Computed values

CaYAgS3 (P21/m) | DFT-PBEsol (remark: without LO-TO splitting) | ω_max(Γ): 299 cm^-1
silver arsenate (Ag3AsO4) (R3c) | MACE-MPA-0 (machine-learned potential) | mean atomic volume: 15 A^3/atom [observed: Ag3AsO4 (P-43n): volume 14.31 Å³/atom (diffraction)]
hafnium titanium selenide (HfTiSe4) (C2/m), freestanding sheet, 2 layers | optPBE-vdW | cleavage energy Ecl: 0.3 J/m²
NaGeBiTe3 (P3m1), neutral interstitial Ge (Ge_i), 24-atom cell, from the pure elements | DFT-r2SCAN (remark: doubtful) | E_f: 2.8 eV
zirconium monochloride (ZrCl) (P-3m1), freestanding sheet, 3 layers | r2SCAN+SOC | electronic DOS in a window of about ±0.2 eV centered on the Fermi energy: 0.541 states/eV per atom
MgPt2AlGa intermetallic (Fmm2) | BEEF-vdW (remark: doubtful: it includes the strain energy of another functional's geometry) | ΔE_mix vs. Pmmn MgPt2Ga2 and Pmmn MgPt2Al2: -0.645 meV atom⁻¹
magnesium zinc silicide (Mg2ZnSi) (Amm2), (010) surface, 5.8 Å film | WC | electronic DOS in a window of about ±0.2 eV centered on the Fermi energy: 0.445 states/eV per atom
ScZn2 intermetallic (P63/mmc), (10-10) surface, 9.0 Å film | vdW-DF-C09 (remark: doubtful: it includes the strain energy of another functional's geometry) | γ_surf: 1.9 J/m²
Y2PdAg intermetallic (P4/mmm) | r2SCAN+rVV10 | formation energy: -0.6 eV/atom
Ba2SbSnP (P21/m) | DFT-HSE06 | minimum distance between any two atoms: 2.568 angstrom
In2ZnPdPt2Hf3 (Cm), neutral antisite Pd on the Hf sublattice (PdHf) (6-fold site), 27-atom cell, from the pure elements | MACE-MPA-0 (machine-learned potential) (remark: doubtful: a label or description may not fit the structure that was computed) | E_f: 1.1 eV
Heusler AlFe2Mn, Pt replacing Al (PtAl), 12.5% Pt | OFR2 (remark: not the ground state) | electronic DOS in a window of about ±0.4 eV centered on the Fermi energy: 0.907 states/eV per atom | spin polarisation of the electronic states near the Fermi level: 57.10 % | net spin magnetic moment per cell: 19.05 μ_B | largest atomic spin magnetic moment: 2.255 μ_B